When Na2IrF6 (disodium hexafluoroiridate) in P-31m (at 15 GPa) is calculated with r2SCAN+rVV10 (remark: doubtful: the run may have ended in a false, metastable or unconverged electronic or spin state), the density of states within about 0.2 eV of the Fermi level is 0.616 states/eV per atom, the spin polarisation near the Fermi level is -99.76 % and the largest spin moment on one atom is 0.569 μB.

When Hg2MgS3 in Cm is calculated with hybrid DFT (HSE06), the volume is 24.8 Å³ per atom.

When Ni6Ir in R-3m is calculated with DFT (r2SCAN), the formation energy is 0.06 eV per atom.

When Pd5MnCd4 in P4/mmm (spins alternating (110) planes) is calculated with hybrid DFT (HSE06), the magnetic moment is 0.00 μB per atom.

We ran r2SCAN+D3(BJ) on cytosine monohydrate (C4H7N3O2) (remark: doubtful) and found that its electron effective mass is 7.64 electron masses.

We ran hybrid DFT (HSE06) on Rh2V in I4/mmm (on the lattice of CrRh2) and found that its elastic Debye temperature is 458.1 K.

When K4Au2PBi in Amm2 (+1% uniaxial strain along [100]) is calculated with hybrid DFT (HSE06), the longest distance from K to its first shell of neighbours is 4.181 Å and the mean transverse strain is -0.272 %.

We ran HSE06+D3 on Xe (xenon) in P6_3/mmc (at 4.5 GPa) and found that its electron effective mass is 0.30 electron masses.

We ran DFT (LDA) on ordered PbSe0.5S0.5 in P-4m2 (on the lattice of Hg2SeS) and found that its density of states within about 0.2 eV of the Fermi level is 0.309 states/eV per atom and its mean Fermi velocity is 4.987 10⁵ m/s.

Measurements on unstrained Na2O (Fm-3m) find a volume of 14.25 Å³/atom (diffraction). When Na2O in Fd-3m (+2% biaxial strain in the (111) plane) is calculated with PET-OMAD-S+D3(BJ) (machine-learned potential), the volume is 40.7 Å³ per atom.

When ScYTe in P4/nmm is calculated with SG4, the volume is 24.1 Å³ per atom.

We ran SG4 on SrBi2TiO6 in R3 (at 12 GPa) and found that its hole mass (harmonic mean over directions) is 2.590 m_e.

When HfTi2Mo2N5 in R-3m is calculated with PET-OMat-S (machine-learned potential), the elastic constant C11 is 244.6 GPa, the elastic constant C12 is 61.10 GPa, the elastic constant C13 is 326.1 GPa, the elastic constant C33 is 261.5 GPa and the elastic constant C44 is 153.1 GPa.

When Ti4Pb2O9F2 in C2/m (-1% biaxial strain in the (010) plane) is calculated with DFT (r2SCAN), the volume is 12.3 Å³ per atom.

In experiments on unstrained TaP (I41md), the band gap is 0 eV (metallic, no gap). When TaP (tantalum monophosphide) in I4_1md (+3% biaxial strain in the (100) plane, other dimensions held) is calculated with DFT (PBEsol), the calculated band gap is 0.00 eV.

We ran DFT (PBEsol) on TaTiVGe3 in Imm2 (at 5 GPa) and found that its volume is 16.1 Å³ per atom.

As measured, unstrained BN (hexagonal, P63/mmc) has a band gap of 6.4 eV (approximate). We ran GW (G0W0 from PBE) on h-boron nitride (-2.4% uniaxial strain along [1-100]) and found that its calculated band gap is 5.17 eV.

When TaIr2 in P6422 is calculated with DFT (r2SCAN), the volume is 15.7 Å³ per atom.

When Pd6AuCu3 in C2 is calculated with EAM (force field), the shear modulus (Hill average) is 43.78 GPa, the Young's modulus (Hill average) is 120.9 GPa, the Poisson's ratio (Hill average) is 0.381, the longitudinal speed of sound in a polycrystal is 4.359 km/s, the transverse speed of sound in a polycrystal is 1.911 km/s and the elastic Debye temperature is 265.2 K.

When NbTa2B6 in R-3m is calculated with PET-OMat-S (machine-learned potential), the lowest optical phonon at the zone centre (negative if imaginary) is 135.8 cm⁻¹.

Experiment gives As2S3 (P-1) a volume of 24.42 Å³/atom (diffraction). When As2S3 in P-1 is calculated with MACE-MPA-0+D3(BJ) (machine-learned potential), the volume is 24.1 Å³ per atom.

We ran r2SCAN+D3(BJ)-ATM on Pd2Pt2Ba2As3 in I-4m2 and found that its volume is 21.9 Å³ per atom.

We ran DFT (PBEsol) on MnVZr2Ge2 in P-4m2 (remark: doubtful; without LO-TO splitting) and found that its highest zone-center phonon is 324 cm⁻¹.

Experiment gives SO2 (Aea2) a refractive index of 1.48 (film, at 670 nm, 85 K, two-angle laser interferometry). When SO2 (sulfurous anhydride) in Aea2 is calculated with rev-vdW-DF2, the onset of strong absorption (10 per μm) is 3.398 eV, the reflectance at 589 nm is 9.352 %, the refractive index at 589 nm is 1.881, the extinction coefficient at 589 nm is 0.000, the refractive index at 193 nm is 1.651 and the extinction coefficient at 193 nm is 0.018.

We ran SCAN on SnZn7 in Fm-3m (remark: doubtful: it includes the strain energy of another functional's geometry) and found that its formation energy is 0.17 eV per atom.

We ran PET-OMat-S (machine-learned potential) on Nb2Mn3Al in Cmmm and found that its lowest optical phonon at the zone centre (negative if imaginary) is 130.5 cm⁻¹.

In the lab, YVO4 (I41/amd) at ambient pressure shows a band gap of 3.5 eV (host of activated phosphor). When scheelite-type YVO4 in I41/a (at 3 GPa) is calculated with hybrid DFT (HSE06), the calculated band gap is 4.50 eV.

When C4H5N3Se in P-1 is calculated with HSE06+D3, the volume is 11.3 Å³ per atom.

When GeSi5 in P3m1 (+2.4% uniaxial strain along [11-20]) is calculated with GFN1-xTB (tight binding), the volume is 22.6 Å³ per atom.

When Hf2CoN2 in I4/mmm is calculated with r2SCAN-L (remark: doubtful), the largest spin moment on one atom is 0.834 μB.

We ran DFT (r2SCAN) on NiCo3Ta2Si6 in R3m (at 12 GPa) and found that its density of states within about 0.4 eV of the Fermi level is 0.320 states/eV per atom.

We ran PET-MAD-S 1.6 (machine-learned potential) on Y2TeS in R3m and found that its formation energy is -1.93 eV per atom.